DFT-PBEsol gives a (10-10) film of LiTl2TiCl6 (about 12 Å thick (on the ordered crystal's own axes), with Br for the outermost Cl) a WF of 4.11 eV.
hybrid DFT (HSE06) predicts that the (001) surface of WV2O6 (P42/mnm) (17.2 Å film) (remark: doubtful: the cells may differ in a second way, such as a distortion that only some of them made, so their differences needn't come from the stated change) has a calculated bandgap of 0.35 eV.
OFR2 gives a neutral Se vacancy in HgZn3S3Se (R3m) (32-atom cell, from the pure elements) (remark: doubtful: it includes the strain energy of another functional's geometry) an E_f of 2.22 eV.
hybrid DFT (HSE06) predicts that Cu-site Ni (NiCu) in MgYCu4 (No. 216) (1 in 16) (remark: doubtful) has a substitution energy of 0.06 eV.
rev-vdW-DF2 gives the (010) surface of Pd6AuSb2 (C2/m) (8.3 Å film) a WF of 4.92 eV.
DFT (r2SCAN) gives the Pb2SnS3 (010) surface (No. 59) (12.4 Å film) an E_surf of 0.18 J/m2.
hybrid DFT (HSE06) predicts that the AuCu (10-10) surface (No. 166) (12.2 Å film) has a calculated bandgap of 0.00 eV.
DFT-PBEsol gives a neutral Nb-on-Mo antisite defect (NbMo) in TaNbWMo (No. 35) (36-atom cell, from the pure elements) an E_f of 0.12 eV.
r2SCAN+SOC predicts that the hexagonal Ti3Sn (10-11) surface (10.3 Å film) has a WF of 3.49 eV.
optPBE-vdW predicts that the zeta-Ti4N3 (11-20) surface (5.9 Å film) has a N(E) within ~0.2 eV of EF of 0.750 states/eV per atom.
HSE12s predicts that a two-dimensional (2D) nanosheet of Fe2Te (No. 164) (2 layers) (remark: doubtful: this k-mesh is coarse for a metal) has a WF of 4.07 eV.
hybrid DFT (HSE06) gives CdHg2Te3 (Pmm2) a calculated maximum bandgap in the neighbourhood of the Fermi energy of 0.398 eV and a calculated HOMO-LUMO gap of 0.398 eV.
DFT (r2SCAN) predicts that Al-site Cd (CdAl) in TiMo5Al2 (No. 115) (1 in 8) has a unit cell dimension a of 4.990 Å, a unit-cell parameter c of 4.948 Å, an average distance from the dopant site to its 12 nearest neighbors of 2.830 Å and a per-atom volume change ΔV/V0 of 0.990 %.
DFT (r2SCAN) predicts that Ti3GaN (No. 166) has a N(E) within ~0.4 eV of EF of 1.042 states/eV per atom.
hybrid DFT (HSE06) gives KSnF3 (No. 148) a calculated maximum bandgap in the neighbourhood of the Fermi energy of 4.945 eV and a calculated HOMO-LUMO gap of 4.945 eV.
HSE03 gives the Y3NiGa3Sn2 (10-10) surface (No. 189) (6.2 Å film) a N(E) within ~0.2 eV of EF of 0.460 states/eV per atom.
hybrid DFT (HSE06) gives N-site P (PN) in Ta4Al2CN (No. 164) (1 in 4) a substitution energy of 2.73 eV.
DFT (r2SCAN) predicts that the Ca2MgO3 (100) surface (No. 71) (9.7 Å film) has an E_surf of 1.77 J/m2.
DFT (r2SCAN) gives a neutral Ga interstitial (Ga_i) in Ca2ZnGa6 (No. 12) (36-atom cell) a max. displacement of host atoms of 1.155 Å.
When NbPd3 (I4/mmm) is measured, the volume is 14.90 Å³/atom (diffraction). BEEF-vdW predicts that NbPd3 (Pmmn) has a V/N of 15.9 Å³ per atom.
DFT (LDA) gives the (10-11) surface of RuIr4 (R-3m) (7.0 Å film) a N(E) within ~0.2 eV of EF of 1.159 states/eV per atom.
PET-OMat-S (machine-learned potential) gives YFeF6 (No. 225) a V/N of 17.7 Å³ per atom.
rev-vdW-DF2 predicts that Sc2HfZr5N8 (No. 139) (remark: doubtful: it includes the strain energy of another functional's geometry) has an enthalpy of mixing ΔH_mix from the Pm-3m end members ScZr3N4 and ScHf3N4 of -1.872 meV/atom.
MACE-MPA-0 (machine-learned potential) predicts that Ni4Au2Cu2Ag (Cm) has a V/N of 13.5 Å³ per atom.
PET-MAD-S 1.6 (machine-learned potential) gives ScZr4N5 (No. 87) (remark: without LO-TO splitting) a highest-frequency Γ mode without LO–TO splitting of 492 cm^-1.
DFT (r2SCAN) predicts that a neutral vacant O site (VO) (site 4 of 4) in Ba2SrCr2O8 (No. 160) (26-atom cell) (remark: doubtful) has a largest local magnetic moment (spin contribution) of 2.108 μB.
hybrid DFT (HSE06) gives Co2Ti3Ge4 (No. 12) a calculated bandgap of 0.00 eV.
DFT (r2SCAN) predicts that a neutral vacant Ag site (VAg) (site 1 of 2) in TiAu12Ag3 (No. 123) (32-atom cell, from the pure elements) has an E_f of 0.69 eV.
SevenNet-0 (machine-learned potential) gives CaZr2Ir2 (No. 69) a V/N of 22.7 Å³ per atom.
hybrid DFT (HSE06) predicts that a neutral Al vacancy (site 3 of 4) in In3GaAl4N8 (Cm) (32-atom cell) has a calculated maximum bandgap in the neighbourhood of the Fermi energy of 1.539 eV, a calculated HOMO-LUMO gap of 0.000 eV, a total magnetization of the cell of 2.999 μB and a largest local magnetic moment (spin contribution) of 0.505 μB.
DFT (r2SCAN) predicts that a neutral vacant As site (VAs) (next to 3 Au and 6 Ca) in CaAuAs (No. 157) (27-atom cell, from the pure elements) has an E_f of 2.54 eV.
PET-OMAD-S (machine-learned potential) predicts that HfZrBiSb (No. 164) has an arithmetic mean of the Voigt and Reuss shear moduli of 37.21 GPa, a polycrystalline Young's modulus (Hill) of 99.06 GPa, an elastic stiffness constant C11 of 121.0 GPa, an elastic stiffness constant C12 of 77.77 GPa, an elastic stiffness constant C13 of 89.09 GPa and an elastic stiffness constant C33 of 128.8 GPa.